formula  space group  case  theory  remark  result  observed
NbWS2Te2  R3m  1 + 1 superlattice  PBE+D3(BJ)  -  E_form -0.6 eV per atom  -
Ti4Al2BiSb  Pmm2, #25  2/2 superlattice  PET-OMat-S (machine-learned potential)  -  K0 91 GPa  -
Pb3CdTe4  C2/m, #12  -  DFT (r2SCAN)  -  lattice parameter a 15.04 Å; b lattice parameter 4.543 Å; length of lattice vector c 7.876 Å; theoretical density 7.793 g cm⁻³; average nearest-neighbour interatomic distance 3.145 Å; angle between the a and c axes of the conventional cell 99.86 degrees  -
BaSrMn2O6  P-3m1  2 + 2 superlattice  DFT (r2SCAN)  not the ground state  CBM effective mass 0.95 m_e  -
Pt3As  I4/mmm  -  DFT (PBEsol)  doubtful: it includes the strain energy of another functional's geometry  E_form 0.0 eV per atom  -
AlInGa2Sb4  Pm, #6  1/1 superlattice  DFT (PBEsol)  -  avg. distance from In to its 4 NNs 2.786 Å; avg. distance from Al to its 4 NNs 2.660 Å  -
CaPbSn2F4I4  P4mm, #99  2/2 superlattice  rev-vdW-DF2  -  hole conductivity effective mass (directional harmonic mean) 1.995 m_e  -
zinc-blende GaSb  F-43m  -  PET-MAD-S 1.6 (machine-learned potential)  -  GH 28.73 GPa; VRH Young's modulus 72.01 GPa; elastic stiffness c11 74.48 GPa; elastic stiffness c12 35.67 GPa; elastic stiffness c44 37.38 GPa; Poisson's ratio (Hill) 0.253  shear modulus 34.2 GPa (isotropic average of measured elastic constants), Young's modulus 76 GPa (sphalerite), C11 88.34 GPa (single crystal, 300 K), C12 40.3 GPa (at 298 K, from ultrasonic wave velocities), C44 43.2 GPa (300 K), Poisson's ratio 0.248 (isotropic average of measured elastic constants)
ScInO3  P-3m1, #164  2/2 superlattice  MACE-MPA-0 (machine-learned potential)  -  elastic stiffness c11 256.2 GPa; elastic stiffness c12 152.4 GPa; elastic stiffness c13 116.9 GPa; elastic stiffness c33 170.8 GPa; elastic stiffness c44 69.63 GPa  -
Sr4As2O  I4/mmm, #139  -  MACE-MPA-0+D3(BJ) (machine-learned potential)  -  E_form -1.7 eV per atom  -
LaPd2Ga2  P4/nmm, #129  -  DFT (r2SCAN)  -  electronic DOS in a window of about ±0.4 eV centered on the Fermi energy 0.650 states/eV per atom  -
Hg2MgZnS4  P3m1  2 + 2 superlattice  DFT (PBEsol)  -  theoretical density 5.560 g cm⁻³; average nearest-neighbour interatomic distance 2.428 Å; lattice parameter a 4.019 Å; length of lattice vector c 26.44 Å; avg. distance from Zn to its 4 NNs 2.388 Å; avg. distance from Mg to its 4 NNs 2.443 Å  -